{"compound": "orthorhombic CdLaCsTe3", "space_group": "Cmcm, no. 63", "system": "V_La× defect, 36-atom host supercell", "method": "HSE06", "remark": "doubtful", "calculated largest E_g near the Fermi energy [eV]": 0.759}
{"compound": "(010)-oriented orthorhombic Al2GaAs2Sb surface", "space_group": "Imm2, no. 44", "system": "t_film = 12.4 Å", "method": "r²SCAN+D3(BJ)-ATM", "calculated bandgap [eV]": 0.93}
{"compound": "trigonal ordered Cd0.625Zn0.375Se", "space_group": "P3m1, no. 156", "system": "Zn_i× defect, 48-atom host supercell", "method": "HSE06", "calculated largest E_g near the Fermi energy [eV]": 0.852, "calculated E_LUMO − E_HOMO [eV]": 0.654}
{"compound": "(100)-oriented orthorhombic ordered Mg0.5Hg0.5Se surface", "space_group": "Pna21, no. 33", "system": "t_film = 11.1 Å", "method": "PBEsol", "ionization potential [eV]": 5.83}
{"compound": "(001)-oriented orthorhombic ZrGe3 surface", "space_group": "Cmcm, no. 63", "system": "t_film = 11.5 Å", "method": "PBEsol", "E_surf [J m-2]": 1.12}
{"compound": "(11-20)-oriented rhombohedral Al3GaBAs5 surface", "space_group": "R3m, no. 160", "system": "t_film = 5.8 Å", "method": "HSE06", "calculated bandgap [eV]": 0.44}
{"compound": "cubic Co2Rh", "space_group": "Fd-3m, no. 227", "system": "Rh_Co× defect, in the cobalt-rich limit, using a cell of 24 atoms", "method": "r²SCAN", "E_form [eV]": 0.91}
{"compound": "BaZrO3", "space_group": "R-3c", "system": "(10-10) surface, 5.1 Å film", "method": "HSE06", "average nearest-neighbor distance [Å]": 2.112, "separation of the film's two opposite outermost atomic planes [Å]": 5.141, "minimum distance between any two atoms [Å]": 1.895}
{"compound": "cubic AuIn", "space_group": "Pm-3m, no. 221", "method": "PBEsol", "density of states within about 0.4 eV of the Fermi energy [states/eV per atom]": 0.403, "alloy formation energy referenced to the Im-3m phases of gold and indium [meV/atom]": -121.7}
{"compound": "Ta2NiS6", "system": "V_Ta× defect in a sheet, pure-element reservoirs, 27-atom supercell", "method": "PET-OMat-S (machine-learned potential)", "E_form [eV]": 6.27}
{"compound": "HfTeH2", "space_group": "R3m", "system": "(11-20) surface, 8.9 Å film", "method": "PBEsol", "ionization potential [eV]": 4.64}
{"compound": "thortveitite-type Mn2P2O7", "space_group": "C2/m", "system": "Fe substituting for Mn, 1 in 8", "method": "r²SCAN", "remark": "not the ground state", "unit cell dimension a [Å]": 6.634, "lattice constant b [Å]": 8.565, "unit-cell edge length c [Å]": 4.529, "mean dopant–neighbour distance over the 6 closest atoms [Å]": 2.152, "ΔV_atom/V_atom [%]": -0.504}
{"compound": "Ca2Pd6Ga", "space_group": "C2/m", "method": "r²SCAN", "B_0 [GPa]": 109}
{"compound": "monoclinic BiSbWO6", "space_group": "Cm, no. 8", "method": "PBEsol", "remark": "doubtful", "harmonic mean of the directional hole effective masses [m0]": 3.588}
{"compound": "CsBrF6", "space_group": "R-3m", "method": "LAK", "calculated bandgap [eV]": 4.48}
{"compound": "tetragonal Pt4Pd2FeCr", "space_group": "P4/mmm, no. 123", "method": "MS-PBEl", "remark": "doubtful: it includes the strain energy of another functional's geometry", "enthalpy of mixing ΔH_mix from the P4/mmm end members CrFePt6 and CrFePd6 [meV/atom]": -14.73}
{"compound": "SrRuGe3", "space_group": "I4mm", "system": "(100) surface, 6.6 Å film", "method": "HSE06", "calculated bandgap [eV]": 0.00}
{"compound": "tetragonal HgAg2GeS4", "space_group": "I-42m, no. 121", "system": "Se_S defect, site fraction 1/16", "method": "HSE06", "remark": "doubtful: it includes the strain energy of another functional's geometry", "substitution energy [eV]": 0.07}
{"compound": "(100)-oriented orthorhombic PtNa2S2 surface", "space_group": "Immm, no. 71", "system": "t_film = 10.6 Å", "method": "MACE-MPA-0+D3(BJ) (machine-learned potential)", "E_surf [J m-2]": 1.45}
{"compound": "orthorhombic Ga2AgPtSr", "space_group": "Cmme, no. 67", "system": "Li_Ag defect, site fraction 1/6", "method": "r²SCAN", "substitution energy [eV]": -0.02}
{"compound": "InAlI4", "space_group": "P21/m", "system": "neutral I vacancy (site 1 of 6), 24-atom cell", "method": "TASK", "total magnetic moment per cell [μ_B]": 1, "maximum site-projected spin moment [μ_B]": 0.167}
{"compound": "trigonal AgLaCs2I6", "space_group": "P-3m1, no. 164", "method": "PBEsol", "unit cell dimension a [Å]": 8.362, "unit-cell edge length c [Å]": 7.056, "ρ [g cm⁻³]": 4.951, "average nearest-neighbor distance [Å]": 3.255, "minimum distance between any two atoms [Å]": 3.020}
{"compound": "cubic InIr2Mg", "space_group": "Fm-3m, no. 225", "system": "Mg_In× defect, 32-atom host supercell", "method": "BEEF-vdW", "density of states within about 0.4 eV of the Fermi energy [states/eV per atom]": 0.444}
{"compound": "rhombohedral RuLaBa2O6", "space_group": "R-3, no. 148", "method": "WC", "remark": "not the ground state", "maximum site-projected spin moment [μ_B]": 1.888, "measured": "RuLaBa2O6 (P-1): ordered moment 1.96 μB (powder, for Ru, neutron diffraction)"}